AlPO₄ (F4̄3m), with the lattice vectors of AlVO₄
functional: B1WC
computed direct band gap: 5.997 eV

AsSeCl (P3m1), +3% biaxial strain in (0001), no Poisson relaxation
functional: r2SCAN+D3(BJ)
computed direct band gap: 1.317 eV

BiLi₂RbBr₃Cl₃ (P1)
functional: HSE06 hybrid DFT
computed direct band gap: 4.565 eV

orthorhombic NaBF₄, at a pressure of 4.5 GPa
functional: PBE0
computed direct band gap: 12.01 eV

CaAl2S4 (R-3m), +3% shear strain between [1-100] and [0001]
functional: r2SCAN meta-GGA
computed direct band gap: 2.278 eV
expt.: unstrained CaAl2S4 (Fddd): band gap = 4.63 eV (single crystal, 300 K, optical energy gap)

MgAl2O4 spinel (Fd-3m), -2% biaxial strain in the (110) plane
functional: r2SCAN meta-GGA
computed direct band gap: 6.341 eV

CuF (I4/mmm)
functional: HSE06 hybrid DFT
remark: doubtful
computed direct band gap: 1.345 eV

orthorhombic BeSiN2 (Pna21), +1.6% biaxial strain in the (001) plane, other dimensions held
functional: r2SCAN meta-GGA
computed direct band gap: 6.001 eV

ordered GaP₀.₂₅As₀.₅Sb₀.₂₅ (Amm2)
functional: HSE06 hybrid DFT
computed direct band gap: 0.520 eV
hole effective mass (harmonic mean over directions): 0.133 m₀

ordered Cd₀.₇₅Hg₀.₂₅Se₀.₂₅Te₀.₇₅ (Pmm2)
functional: HSE06 hybrid DFT
computed direct band gap: 0.967 eV

ordered Zn₀.₅Cd₀.₅Se₀.₂₅S₀.₇₅ (P1)
functional: DFT-LDA
computed direct band gap: 0.879 eV

TeO₂ (P2₁2₁2₁)
functional: HSE06 hybrid DFT
computed direct band gap: 4.269 eV
expt.: TeO2 (alpha-TeO2 (paratellurite), P41212): smallest direct gap = 3.79 eV (powder, diffuse reflectance spectroscopy)

B3 BeTe, +1.5% [001] uniaxial strain
functional: HSE06 hybrid DFT
computed direct band gap: 4.457 eV
expt.: unstrained BeTe (F-43m): smallest direct gap = 4.2 eV

PbAl₂BaO₆ (R3̄)
functional: HSE06 hybrid DFT
computed direct band gap: 4.557 eV

SrCaSe4 (P2/c)
functional: SCAN+rVV10
computed direct band gap: 1.583 eV

MgBa₂SeO₆ (Fm3̄m)
functional: HSE06 hybrid DFT
computed direct band gap: 2.886 eV
Voigt–Reuss–Hill shear modulus: 77.22 GPa
Young's modulus E in the Hill approximation: 193.2 GPa
elastic constant C11: 190.4 GPa
elastic constant C12: 98.74 GPa
elastic constant C44: 109.5 GPa